A Fe substitutional on Al in monoclinic SrAl4O7 (C2/c) was studied in the study of a defect (r2SCAN, against HSE06's band edges), where its mid-gap defect formation energy in the most favourable chemical-potential limit equals 0.52 eV. As measured, TaAl3 (phase not stated) has a work function of 3 eV (1500 K, approximate). the D022 TaAl3(110) surface was studied in r2SCAN, where its work function Φ equals 4.03 eV. Within r2SCAN, ThCr2Si2-type LaCo2Si2 (I4/mmm) is found to have a shear modulus μ of 75 GPa and a Young's modulus E of 184 GPa. the orthorhombic Hf6Zr3O(021) surface (Cmc2_1) was studied in r2SCAN, where its surface energy γ equals 2.01 J m-2. the orthorhombic CrNi2B4(001) surface (Immm) was studied in r2SCAN (remark: on (001), next to Ni), where its H2S dissociation barrier relative to the adsorbed molecule at the r2SCAN level equals 0.58 eV, its r2SCAN activation energy for H2S dissociation from the gas phase equals 0.03 eV and its r2SCAN transition-state energy for H2S dissociation equals 0.03 eV. Within r2SCAN, trigonal Sr3ZnNb2O9 (P-3m1) is found to have a mean atomic volume of 12.9 Å^3/atom. The (10-12) surface of ErAgSn (P63mc) was studied in RPBE (remark: on the Sn side of (10−12), O next to Er, H to Er and Sn), where its dissociation barrier of adsorbed H2O (RPBE) equals 0.29 eV, its H2O dissociation TS energy (RPBE) equals -0.489 eV and its dissociative chemisorption energy of H2O with fragments on neighbouring sites at the RPBE level equals -1.88 eV. Within r2SCAN, the tetragonal WMo2O6(100) surface (P4_2/mnm) is found to have a surface energy γ of 1.35 J m-2. the tetragonal SmCo9Si4(110) surface (I4/mcm) was studied in the study of adsorption in BEEF-vdW (on RPBE's structures), where its BEEF-vdW ensemble uncertainty in the H adsorption energy equals 0.08 eV, its BEEF-vdW ensemble uncertainty in the S adsorption energy equals 0.16 eV and its BEEF-vdW error estimate for the adsorption energy of hydrogen relative to that of sulfur equals 0.16 eV. Within HSE06, monoclinic Ga4TiO8 (C2/m) is found to have a total magnetic moment per atom of 0.00 μB per atom. The neutral C vacancy in rhombohedral ordered Ta0.5Nb0.5C (R-3m) was studied in r2SCAN, where its total magnetic moment change ΔM upon vacancy formation equals 0.00 Bohr magnetons. Measurements on CaMg2Bi2 (P-3m1) find a density of 5.8 g/cm³ (Al2CaSi2 type, direct density measurement). Within r2SCAN, trigonal CaMg2Bi2 (P-3m1) is found to have a calculated density of 5.59 g/cm^3, an E_hull (compound itself excluded from the hull) of -92 meV/atom and an energy of cohesion of 2.72 eV/atom. Within r2SCAN, the trigonal Mn6Co5Ga(01-12) surface (P3m1) is found to have a surface energy γ of 2.37 J m-2. tetragonal Ba5Hf4S13 (I4/mmm) was studied in r2SCAN+rVV10, where its hydrogenic donor binding energy equals 4.6 meV, its hydrogenic donor radius equals 31.4 angstrom and its static relative permittivity εr screening a point charge equals 46.7. Within an optimally tuned hybrid with spin-orbit coupling, orthorhombic LiScGeO4 (Pnma) is found to have a calculated bandgap of 7.17 eV. Experiment gives CaSiO3 (P-1) a volume of 13.26 Å³/atom (diffraction). cubic CaSiO3 perovskite (Pm-3m) was studied in r2SCAN, where its mean atomic volume equals 9.1 Å^3/atom.